First-principles data

According to GGA-PBEsol, pyrophanite (MnTiO3) [R-3, #148] (-3% biaxial strain in the (0001) plane) has a lattice parameter a of 4.926 Å, a c of 14.48 Å, a density of 4.936 g/cc, a mean nearest-neighbour distance of 1.902 Å, a shortest bond length from Ti to its first coordination sphere of 1.870 Å and a maximum first-shell Ti–neighbour separation r_max of 2.067 Å. As measured, unstrained MnTiO3 (ilmenite, R-3) has a = 5.137 Å (298 K). As measured, unstrained MnTiO3 (pyrophanite, R-3) has a density of 4.54 g/cm³. At the GGA-PBEsol level, AgCuS [Cmcm] shows a lattice parameter a of 3.899 Å, a lattice parameter b of 6.716 Å, a c of 8.051 Å, a density of 6.411 g/cc, a mean nearest-neighbour distance of 2.298 Å and a shortest bond length from Ag to its first coordination sphere of 2.416 Å. Experimentally, it has a = 4.06, b = 6.66, c = 7.99 Å (diffraction, on the paper's own axes) and a density of 6.26 g/cm³ (stromeyerite). According to GGA-PBEsol, monoclinic ordered Hf0.5Zr0.5O2 [Pc, #7] has a lattice parameter a of 5.027 Å, a lattice parameter b of 5.230 Å, a c of 5.047 Å, a density of 8.351 g/cc, a mean nearest-neighbour distance of 2.060 Å and a β (conventional cell) of 90.37 deg. According to r²SCAN, tetragonal Hf2SnSiO8 [I-4m2, #119] has a lattice parameter a of 6.703 Å, a c of 6.378 Å, a density of 7.322 g/cc, a mean nearest-neighbour distance of 1.834 Å, a shortest bond length from Sn to its first coordination sphere of 1.909 Å and a maximum first-shell Sn–neighbour separation r_max of 1.909 Å.